Simulation summary

compound; symmetry; system; theory; remark; result; experiment
La₂Pd₄Sb₂AsP; P2₁/m; 2 + 2 superlattice; r²SCAN+SOC; doubtful: it includes the strain energy of another functional's geometry; formation energy -1.03 eV/atom; -
ZrPd2Zn; P63/mmc; -; DFT (r2SCAN); -; formation energy -0.69 eV/atom; -
TaIr; P4/mmm; -; vdW-DF-C09; -; density of states within about 0.4 eV of the Fermi level 0.750 states/eV per atom; -
Zr₄CuAs; P4/mcc; -; DFT-LDA; doubtful: it includes the strain energy of another functional's geometry; formation energy -0.50 eV/atom; -
LiLa2AuO2Te2; P-4m2; -; DFT (PBEsol); doubtful; electron effective mass 4.44 m_e; -
HfGe; Pnma; -; optB88-vdW; doubtful: it includes the strain energy of another functional's geometry; formation energy -0.56 eV/atom; -
LaYTa2O8; P2/c; 2 + 2 superlattice; DFT (r2SCAN); -; electron effective mass 1.90 m_e; -
Hf₂AuIn; I4/mmm; -; SOGGA; -; volume 19.3 Å³/atom; -
L12 Pt₃Ga; -; -; r²SCAN+rVV10; -; density of states within about 0.4 eV of the Fermi level 0.566 states/eV per atom; -
Ca₂MgGa₇; P-4m2; -; DFT (PBEsol); -; density of states within about 0.4 eV of the Fermi level 0.260 states/eV per atom; -
CeAuGe; P6₃mc; -; DFT (PBEsol); -; volume 21.8 Å³/atom; volume = 22.79 Å³/atom (diffraction)
Ca₂ZnCdP₂; Cm; 1 + 1 superlattice; BLYP+D3(BJ); -; volume 21.8 Å³/atom; -
SnGeTe₂; -; ultrathin sheet, two layers, turned 180°, Sn over a deeper Te; vdW-DF2; -; calculated band gap 0.00 eV; -
KRbTiCl₅; Pmmm; 1 + 1 superlattice; DFT (r2SCAN); -; magnetic moment 0.12 μB/atom; -
AuCu₂; Cmcm; -; DFT (r2SCAN); -; calculated band gap 0.00 eV; -
Mn4Fe2AlGa; Pmmm; 2 + 2 superlattice; hybrid DFT (HSE06); -; magnetic moment 2.34 μB/atom; -
HfZrNb₂; Cmm2; -; DFT (PBEsol); -; volume 19.6 Å³/atom; -
Ti₂Ru₃BiSb; R3m; 2 + 2 superlattice; hybrid DFT (HSE06); -; calculated band gap 1.07 eV; -
Al₂SbAs; P-42₁m; 2 + 2 superlattice; PBEsol+D3(BJ); -; "onset of strong absorption (10 per μm) 2.282 eV; reflectance at 589 nm 37.56 %; refractive index at 589 nm 4.158; extinction coefficient at 589 nm 0.178; refractive index at 193 nm 1.007; extinction coefficient at 193 nm 2.442"; -
Mg₃Cd₃Se₂Te₄; Cm; -; PET-OMat-S (machine-learned potential); -; elastic Debye temperature 183.0 K; -
Mg₂Ag₂AsP; P4/nmm; 2 + 2 superlattice; DFT (r2SCAN); -; calculated band gap 0.00 eV; -
Cs₂AuCuTeSe; Cm; 1 + 1 superlattice; r²SCAN+D4; -; calculated band gap 1.67 eV; -
rock-salt zinc sulphide; Fm-3m; -; hybrid DFT (HSE06); -; calculated band gap 0.72 eV; ZnS (β, F-43m): band gap = 3.6 eV (0 K)
HfTaW2Si2; Fmm2; -; r²SCAN+SOC; doubtful: it includes the strain energy of another functional's geometry; formation energy -0.38 eV/atom; -